Simulation summary

Heusler Ni$_2$NbAl by revPBE+D3 -> volume per atom 12.8 A^3/atom
rock-salt cobalt(II) oxide by PET-OMATPES (a learned potential that was trained on r2SCAN), at its own relaxed structure and not DFT's -> volume per atom 9.3 A^3/atom [expt.: volume = 9.65 Å³/atom (diffraction)]
CsYCdSe$_3$ (space group Cmcm) by MS2 -> volume per atom 31.7 A^3/atom [expt.: volume = 30.91 Å³/atom (153 K, diffraction)]
tephroite (manganese orthosilicate) by revTPSS -> volume per atom 11.5 A^3/atom [expt.: volume = 11.61 Å³/atom (diffraction)]
α-Na2B4O7 (space group P-1) by r²SCAN -> volume per atom 11.2 A^3/atom [expt.: volume = 11.34 Å³/atom (298 K, diffraction)]
CsCl-type RuGa by revPBE+D3 -> volume per atom 13.3 A^3/atom [expt.: volume = 13.64 Å³/atom (diffraction)]
CuSiO$_3$·H$_2$O (space group R$\bar{3}$) by revTPSS -> volume per atom 10.1 A^3/atom [expt.: volume = 9.34 Å³/atom (diffraction)]
Ni2MnGa (space group Fm-3m) by OFR2 -> volume per atom 11.7 A^3/atom
rock-salt silver bromide by HSE -> volume per atom 24.9 A^3/atom [expt.: volume = 24.07 Å³/atom (diffraction)]
Hf2Au (space group I4/mmm) by r2SCANh -> volume per atom 20.3 A^3/atom [expt.: volume = 20.19 Å³/atom (diffraction)]
YB4 (space group P4/mbm) by revPBE -> volume per atom 10.3 A^3/atom [expt.: volume = 10.16 Å³/atom (diffraction)]
β-brass (CuZn) (space group Pm-3m) by GGA-PBEsol -> volume per atom 12.3 A^3/atom [expt.: volume = 12.77 Å³/atom (diffraction)]